1. zinc-blende MgSe in F-43m, -1.2% biaxial strain in the (111) plane: DFT-PBEsol volume 26 Å³/atom
2. GaNi2Pt in I-4m2: DFT (r2SCAN) volume 13 Å³/atom
3. wurtzite ZnSe in P6_3mc, 3 GPa: DFT-PBEsol volume 22 Å³/atom; vs experimental value: ZnSe (P63mc) at ambient pressure: volume = 22.39 Å³/atom (diffraction)
4. MgCN2 in R-3m: DFT (r2SCAN) volume 7 Å³/atom
5. Sn2CN4 in Aea2, -1.2% strain applied along the [001] axis: DFT-PBEsol volume 19 Å³/atom
6. ZnCdSi2Sb4 in I-4: DFT-PBEsol volume 28 Å³/atom
7. CuAsTe in Pnma: r2SCAN+rVV10 volume 24 Å³/atom
8. Cd3MgS3Se in P3m1, (0001) plane strained biaxially by +1.2%: PET-MAD-S 1.6 (machine-learned potential) volume 26 Å³/atom
9. MoZnO4 in I4_1/a: DFT-PBEsol volume 11 Å³/atom; vs experimental value: MoZnO4 (P-1): volume = 14.27 Å³/atom (diffraction)
10. PtTa in P4/mmm: DFT-PBEsol volume 16 Å³/atom
11. HgSn2Pb2S5 in Cm, (010) plane strained biaxially by -0.75%: DFT (r2SCAN) volume 26 Å³/atom
12. CuNaSe in P6_3/mmc: OFR2 volume 19 Å³/atom; vs experimental value: CuNaSe (P4/nmm): volume = 19.11 Å³/atom (diffraction)
13. AlYLaCd in F-43m: LAK volume 28 Å³/atom
14. CdSb2PbO6 in R3: DFT-PBEsol volume 16 Å³/atom
15. ZnSr3 in P4/mmm: BEEF-vdW volume 43 Å³/atom
16. half-Heusler PtHfGe, (111) plane strained biaxially by +0.8%: DFT (r2SCAN) volume 19 Å³/atom
17. Ga2PtRu in P4/mmm: DFT-PBEsol volume 14 Å³/atom
18. Zn2Sn2P3Sb in C2: DFT-PBEsol volume 24 Å³/atom
19. InS in Fmm2: PBEsol+D3(BJ) volume 25 Å³/atom; vs experimental value: InS (Pnnm): volume = 23.29 Å³/atom (diffraction)
20. Al2RuTi3N2 in P3m1: r2SCAN+SOC volume 13 Å³/atom
21. Ti4Cr in I4/m, +1.5% biaxial strain in the (001) plane: DFT-PBEsol volume 16 Å³/atom
22. AgGa in R-3m: DFT (LDA) volume 16 Å³/atom; vs experimental value: AgGa (Pm-3m): volume = 15.94 Å³/atom (diffraction)
23. VHfSc2O in P4/mmm: DFT-PBEsol (remark: not the ground state) volume 16 Å³/atom
24. GaAl2P3 in P3m1, at 8 GPa: DFT (LDA) volume 19 Å³/atom
25. CuSrGe in P-6m2: mBEEF volume 24 Å³/atom
26. Al3MgBa in I-4m2, -1% strain applied along the [100] axis: PBEsol+D3(BJ) volume 23 Å³/atom
27. ScZrSnN in P-3m1: DFT-PBEsol volume 17 Å³/atom
28. CuAu-I-type MnPt, (110) plane strained biaxially by +2.25%: PET-OMat-S (machine-learned potential) volume 15 Å³/atom; vs experimental value: unstrained MnPt (P4/mmm): volume = 13.79 Å³/atom (diffraction)
29. ordered Cs2S0.5Se0.5 in R-3m: DFT (r2SCAN) volume 48 Å³/atom
30. HfMgSiO5 in Cc, 8 GPa: PET-OMAD-S (machine-learned potential) volume 11 Å³/atom
31. Sn2InCu6Rh3 in C2/m: optPBE-vdW volume 15 Å³/atom
32. Al5AuLa in P4/mmm: DFT-PBEsol volume 20 Å³/atom